Computed values

When the (11-20) facet of alpha-GeTe (t_film = 4.2 Å) is calculated with DFT (r2SCAN), the E_vac − E_CBM is 4.09 eV. In experiments on GeTe (R3m), the electron affinity is 4.2 eV (2e+20 carriers per cm³, from Al-Al2O3-GeTe junction, tunnelling). When In4SbAs2P in P-42m is calculated with GFN1-xTB (tight binding), the maximum phonon frequency at Γ (simulation cell) is 317.5 cm⁻¹. We ran HSE06@PBE on the (010) facet of orthorhombic MgZn2O3 in Imm2 (t_film = 14.7 Å) and found that its calculated minimum direct band gap is 3.257 eV. Experiment gives MgZn2O3 (alloy, P63mc) a band gap of 3.99 eV (film, optical transmission). We ran MACE-MPA-0+D3(BJ) (machine-learned potential) on a neutral gallium vacancy in tetragonal YGaN2 in P-4m2 (pure-element reservoirs, 32-atom supercell) and found that its formation enthalpy is 4.29 eV.